Calculated properties

compound & symmetry & system & theory & ν$_{H}$ & longitudinal sound speed in the polycrystalline material [km s⁻¹] & S-wave velocity of the polycrystalline material [km s⁻¹] & Θ$_{D}$ (elastic) [K] & expt. \\
\hline
zinc-blende gallium mononitride & - & at 6 GPa & DFT-PBEsol & 0.285 & 7.529 & 4.130 & 615.8 & GaN (P63mc): Poisson's ratio = 0.23 (biaxial strain, survey of literature data, x-ray lattice strain); GaN (P63mc) at ambient pressure: longitudinal speed of sound = 7.799 km/s (single crystal, average of measured single-crystal elastic constants), transverse speed of sound = 4.44 km/s (from the single-crystal elastic constants); GaN (wurtzite, P63mc) at ambient pressure: Debye temperature = 600 K \\
CoSiTa & F$\bar{4}$3m & - & AM05 & 0.263 & 6.062 & 3.438 & 467.9 & - \\
TaVMo2 & Cmmm & - & DFT-PBEsol & 0.335 & 5.600 & 2.793 & 376.4 & - \\
Ba4Cu & Pm-3m & - & hybrid DFT (HSE06) & 0.243 & 2.439 & 1.422 & 121.7 & - \\
indium orthophosphate (InPO$_{4}$) & F$\bar{4}$3m & - & DFT-PBEsol & 0.443 & 6.561 & 2.099 & 252.4 & - \\
Cr3Si-type Nb$_{3}$Rh & - & - & DFT-PBEsol & 0.316 & 6.002 & 3.113 & 406.5 & - \\
Cd$_{6}$O$_{8}$Zr & Fm$\bar{3}$m & - & PBEsol+U+D3(BJ)-ATM & 0.345 & 5.114 & 2.490 & 350.6 & - \\
Hf$_{4}$O & Pm$\bar{3}$m & - & DFT-PBEsol & 0.257 & 4.391 & 2.510 & 318.9 & - \\
Cr$_{2}$Pt & Fd$\bar{3}$m & - & DFT-PBEsol & 0.366 & 5.370 & 2.466 & 357.8 & - \\
Br$_{6}$CdCs$_{2}$Sn & Fm$\bar{3}$m & - & BEEF-vdW & 0.302 & 2.858 & 1.523 & 148.9 & - \\
pyrite-type RuS2 & Pa-3 & at 6 GPa & DFT (r2SCAN) & 0.228 & 7.938 & 4.712 & 638.1 & - \\
C$_{4}$Cr$_{3}$Nb & Pm$\bar{3}$m & - & DFT-PBEsol & 0.256 & 8.124 & 4.650 & 735.2 & - \\
AlGa$_{2}$In & Pmmm & - & DFT-PBEsol & 0.416 & 3.383 & 1.284 & 160.9 & - \\
Sc3ZnS & Pm-3m & - & DFT (LDA) & 0.245 & 6.458 & 3.751 & 452.3 & - \\
AgCu$_{4}$Ta & F$\bar{4}$3m & - & DFT-PBEsol & 0.296 & 5.115 & 2.751 & 389.0 & - \\
CaSiF6 & Fm-3m, No. 225 & - & DFT (LDA) & 0.328 & 6.765 & 3.422 & 467.8 & - \\